## tetragonal LiAuMn (space group I4mm)
PET-OMat-S (machine-learned potential) results
elastic tensor component C44: 41.67 GPa
Poisson's ratio (Voigt–Reuss–Hill average): 0.344

## AgMnTiS4 (space group Imma)
r2SCAN results
ΔH_f: -1.02 eV/atom

## Rb4CuAgP2 (space group Cm)
HSE06 results
ΔH_f: -0.33 eV/atom

## tetragonal CdSrO₂ (space group P4/mmm)
PBEsol results
ΔH_f: -1.92 eV/atom

## rock-salt SrS (space group Fm3̄m)
r2SCAN results
cell volume per atom: 27.6 Å^3/atom
observed: volume = 27.14 Å³/atom (diffraction)

## tetragonal Ti₃SnPb₂O₉ (space group P4/mmm)
r2SCAN results
a-axis lattice constant: 3.933 Å
cell parameter along the c axis: 11.80 Å
crystal density: 7.467 g cm⁻³
mean nearest-neighbour (NN) spacing: 2.126 Å

## orthorhombic CaSr₃O₄ (space group Cmmm)
WC results
cell volume per atom: 16.1 Å^3/atom

## tetragonal MoO₂
HLE17 results
remark: doubtful: the cells may differ in a second way, such as a distortion that only some of them made, so their differences needn't come from the stated change
DOS within ~0.2 eV of E_F: 0.185 states/eV per atom
spin polarization near the Fermi level: 100 %
maximum site-projected spin moment: 1.987 μB

## tetragonal F (space group I4/m)
DSH results
calculated smallest direct gap: 13.61 eV

## tetragonal Hf₂Mn₂CSi₂ (space group I4/mmm), spin polarisation off
HSE06 results
calculated E_g: 0.00 eV

## rhombohedral AlGaIn₅N₇ (space group R3m), -0.5% [0001] uniaxial strain
PET-MAD-S 1.6 (machine-learned potential) results
E_strain: 0.341 meV atom⁻¹
σ (uniaxial, tension positive): -1.902 GPa

## tetragonal YLaBa₈N₁₀ (space group P4)
MACE-MPA-0 (machine-learned potential) results
cell volume per atom: 22.2 Å^3/atom

## rhombohedral Ca₄N₂ClI (space group R3̄m)
HSE06 results
cell volume per atom: 21.0 Å^3/atom

## rhombohedral MoCu₂Cl₆ (space group R3̄)
r2SCAN+rVV10 results
DOS within ~0.2 eV of E_F: 0.490 states/eV per atom
spin polarization near the Fermi level: 99.95 %
maximum site-projected spin moment: 2.033 μB

## rock-salt YN, (110)-plane biaxial strain: +1.6%, cell clamped out of plane
r2SCAN results
E_strain: 9.232 meV atom⁻¹
direction-averaged in-plane stress σ_ip (positive for tension): 6.364 GPa

## orthorhombic HgCu₂SiS₂Se₂ (space group Fmm2)
TASK results
calculated E_g: 0.93 eV